compound & space group & system & functional & calculated energy gap [eV] & experiment \\
\hline
Zr2Ti3N5 & R-3m & - & AM05 & 0.00 & - \\
ordered Ga₀.₂₅Al₀.₇₅N & P3m1 & +3% biaxial strain in the (0001) plane & revPBE+D3(BJ) & 3.03 & Ga0.25Al0.75N (alloy, wurtzite, P63mc): band gap = 5.25 eV (film, 300 K, deep-UV photoluminescence) \\
LaBa2Cu3O7 & Pmmm & - & PBE & 0.00 & - \\
A15 Nb₃Ir & - & - & optB88-vdW & 0.00 & band gap = 0 eV (a metal, no gap) \\
copper tungsten sulfide & P4̄2m & - & PBE0 & 2.85 & Cu2WS4 (I-42m): optical gap = 2.1 eV (roughly, at an unstated temperature, by diffuse reflectance, on a powder) \\
CoCuAl & F-43m & +1.5% biaxial strain in the (111) plane, other dimensions held & PBE & 0.00 & - \\
CaZrO3 & P3m1 & - & GLLB-SC & 6.51 & - \\
GeBi₂S₂Te₂ & I4̄m2 & - & LAK & 0.00 & - \\
LaScBi₂O₆ & R3 & - & PBE & 3.04 & - \\
ZrWO₅ & I4mm & - & HSE06@PBE & 3.18 & - \\
rocksalt indium nitride & - & - & LDA & 0.23 & InN (phase not stated): band gap = 0.7 eV (298 K, low doping, approximate) \\
Ba₂SrTi₃O₉ & Amm2 & -2.25% uniaxial strain along [100] & PBE0 & 4.40 & - \\
Hf3Zr2N5 & R-3m & - & r2SCAN & 0.00 & - \\
lithium metaplumbate & Cmc2₁ & on the lattice of Li2GeO3 & HSE06@PBE & 2.36 & - \\
RbCaHfNbO₆ & F4̄3m & on the lattice of KCaHfNbO6 & HSE06 & 3.91 & - \\
CoRuSi2 & P4mm & - & PBEsol & 0.00 & - \\
ordered AlSe₀.₇₅S₀.₂₅ & P3m1 & - & HSE06@PBE & 1.95 & - \\
rutile magnesium fluoride & - & on the lattice of FeF2 & WC & 6.34 & unstrained MgF2 (P42/mnm): band gap = 12.2 eV \\
Rb₂KCrF₆ & Fm3̄m & on the lattice of Rb2AgCrF6 & r2SCAN & 3.61 & - \\
YSc2InN4 & I-4m2 & - & PBEsol & 0.73 & - \\
K₂MgSnF₆ & C2/m & - & PBE & 3.06 & - \\
In₃P₂Sb & P3m1 & +2% biaxial strain in the (0001) plane & HSE06 & 0.00 & - \\
ordered Ga₀.₅Al₀.₅N & P3m1 & - & HSE06 & 4.01 & - \\
HfZrSnS6 & P3m1 & -2% biaxial strain in the (0001) plane & HSE06@PBE & 1.65 & - \\